Simulation summary

- TaNbMo2P4 (P3m1): MACE-MPA-0 (machine-learned potential) energy of formation -0.8 eV/atom
- K2PdTe2 (#36): MACE-MPA-0 (machine-learned potential) energy of formation -0.8 eV/atom
- Fe6BSi2 (P-62m): r2SCAN energy of formation -0.3 eV/atom
- Ti3Ir3SiGe2 (#189): PET-MAD-S 1.6 (machine-learned potential) energy of formation -0.9 eV/atom
- ZrPt2Se4Te2 (#8): rVV10 energy of formation -0.6 eV/atom
- Sc3TiNi3Pd (#15): PBEsol energy of formation -0.5 eV/atom
- Lu4Zr3TiO14 (#166): OFR2 (remark: doubtful: it includes the strain energy of another functional's geometry) energy of formation -3.5 eV/atom
- Hf2Zr2GaSi (#5): WC (remark: doubtful: it includes the strain energy of another functional's geometry) energy of formation -0.6 eV/atom
- LaSc5Al4 (#123): rev-vdW-DF2 (remark: doubtful: it includes the strain energy of another functional's geometry) energy of formation -0.4 eV/atom
- MnFe5GeGa (Amm2): SevenNet-0 (machine-learned potential) energy of formation -0.1 eV/atom
- Ta3Ti2V2C7 (R-3m): PBEsol energy of formation -0.7 eV/atom
- BaMgBiH (#156): MS-PBEl (remark: doubtful: it includes the strain energy of another functional's geometry) energy of formation -0.7 eV/atom
- FrAgF5 (C2/m): OFR2 (remark: doubtful: it includes the strain energy of another functional's geometry) energy of formation -1.5 eV/atom
- MAX-phase Ti2GaC: PET-MAD-S 1.6 (machine-learned potential) energy of formation -0.9 eV/atom
- BaSrGe3 (#63): r2SCAN+SOC (remark: doubtful: it includes the strain energy of another functional's geometry) energy of formation -0.6 eV/atom
- Au5Zn2Al2 (#12): GAM (remark: doubtful: it includes the strain energy of another functional's geometry) energy of formation -0.1 eV/atom
- Ni2In-type Zr2Al: r2SCAN energy of formation -0.4 eV/atom
- Y6CSe3S2 (C2/m): OFR2 (remark: doubtful: it includes the strain energy of another functional's geometry) energy of formation -1.9 eV/atom
- orthorhombic perovskite MgTiO3 (Pnma): BEEF-vdW energy of formation -2.9 eV/atom; vs expt.: MgTiO3 (R-3): formation enthalpy -1570 kJ/mol (298 K, Kubaschewski's thermochemical tables)
- Cu2CrS4 (#121), two-dimensional (2D) nanosheet, 1 layer: r2SCAN-L (remark: doubtful: it includes the strain energy of another functional's geometry) energy of formation -0.4 eV/atom
- Hf4Ir3Cu (#139): LDA energy of formation -0.8 eV/atom
- Sc3Cu2Al (#123): PBEsol energy of formation -0.3 eV/atom
- NiAu2CuSn2 (#71): SevenNet-l3i5 (machine-learned potential) energy of formation -0.1 eV/atom
- RbAgHgTe2 (#12): r2SCAN energy of formation -0.5 eV/atom
- Hf5Si4 (#92): r2SCAN+SOC (remark: doubtful: it includes the strain energy of another functional's geometry) energy of formation -0.8 eV/atom
- ordered MoSe1.5Te0.5 (#12), two-dimensional (2D) nanosheet, 1 layer: optB88-vdW energy of formation -0.4 eV/atom
- CdSnO3 (cadmium metastannate) (#11): PBEsol energy of formation -1.4 eV/atom
- Nb2MoSi2 (#127): SCAN (remark: doubtful: it includes the strain energy of another functional's geometry) energy of formation -0.5 eV/atom
- Sr2Ga3 (Fdd2): PBEsol energy of formation -0.4 eV/atom
- BaSrIn4P4 (#10): r2SCAN energy of formation -0.8 eV/atom
- ordered Cs0.6Rb0.4I (#12): r2SCAN energy of formation -1.9 eV/atom
- TiCoRh (#13): MACE-MPA-0 (machine-learned potential) energy of formation -0.5 eV/atom